DFT results

rhombohedral CoPd2PtTe6 [R-3, No. 148] by GGA-PBEsol → V/N 22.3 Å^3/atom
orthorhombic Ca2MgRu2 [Immm, No. 71] by r²SCAN → V/N 21.9 Å^3/atom
trigonal Cu2MgPd3 [P-3m1, No. 164], +1.5% (10-10) biaxial strain by LDA → V/N 13.4 Å^3/atom
orthorhombic AlCsHg2Te4 [I222, No. 23] by PET-OMat-S (machine-learned potential) → V/N 42.2 Å^3/atom
tetragonal Ge2HfTiV2 [I4mm, No. 107] by PET-OMAD-S (machine-learned potential) → V/N 15.4 Å^3/atom
tetragonal Ag5Au2 [I4/mmm, No. 139], -1% (100) biaxial strain by EAM (force field) → V/N 16.9 Å^3/atom
tetragonal AlGeW [I4mm, No. 107] by HSE → V/N 14.9 Å^3/atom
Sc2AsSb [R-3m] by MACE-MPA-0 (machine-learned potential) → V/N 23.0 Å^3/atom
trigonal GaIn2N3Sc9 [P-3m1, No. 164] by GGA-PBEsol → V/N 17.0 Å^3/atom
La2SbSe [Fd-3m] by GGA-PBEsol → V/N 30.4 Å^3/atom
orthorhombic Al2CoGa [Cmcm, No. 63] by PET-OMat-S (machine-learned potential) → V/N 14.4 Å^3/atom
hexagonal AsC2SeSn4 [P-6m2, No. 187] by GGA-PBEsol → V/N 18.5 Å^3/atom
monoclinic AsGe2Mg2P3 [Pm, No. 6], under uniaxial strain of -1% in the [001] direction by r²SCAN → V/N 22.8 Å^3/atom
L12 Fe3Ge, under uniaxial strain of +2% in the [001] direction by r²SCAN (remark: doubtful) → V/N 12.5 Å^3/atom [measured: unstrained Fe3Ge (P63/mmc): volume = 12.21 Å³/atom (diffraction)]
LaRhSi2 [Cmcm] by MACE-MPA-0 (machine-learned potential) → V/N 19.5 Å^3/atom
rock-salt lanthanum antimonide [Fm-3m, No. 225] by r²SCAN → V/N 35.3 Å^3/atom [measured: volume = 34.35 Å³/atom (diffraction)]